Compound	Symmetry	System	Method	Remark	Largest local spin magnetic moment μ_spin [μB]	experiment
HfO8Ti2V	Pm	-	rSCAN	-	0.738	-
scandium oxysulfide	P63/mmc	v_Sc (q = 0), 30-atom cell	DFT (PBE)	-	0.195	-
manganese selenide	R-3m	-	vdW-DF	-	4.290	-
rhombohedral chromium tribromide	-	-	DFT-LDA	-	3.173	ordered moment = 2.83 μB (rhombohedral BiI3 type, for Cr, polarized neutron diffraction)
lithium chromium titanate	Imma	-	DFT (PBE)	-	2.829	-
Au4Mn (110)	I4/m	4.6 Å film	DFT (PBEsol)	doubtful: the result may have an error that comes from the set-up or the analysis	3.935	-
O6SnSr2Ti	I4/m	v_Sr (q = 0), 30-atom cell	r2SCAN+D3(BJ)	-	0.155	-
IrK4O4 (100)	I4/m	15.6 Å film	r2SCAN+D3(BJ)-ATM	-	1.165	-
AlCr4CuS8	I-4m2	-	DFT-LDA	doubtful: the moment doesn't fit the electron count, so bands are partly filled on this k-mesh	3.204	AlCr4CuS8 (orthorhombic distorted breathing pyrochlore, Imm2): ordered moment = 2.2 μB (for Cr, 2 K, powder neutron diffraction)
Mg8Zn4O11Cl	P3m1	-	r2SCAN0	doubtful	0.068	-
zinc metavanadate	C2	Va_O (q = 0) (site 3 of 3), 36-atom cell	DFT (PBE)	doubtful	0.608	-
B4NP3	Pmm2	B_i (q = 0), 32-atom cell	DFT (PBE)	-	0.191	-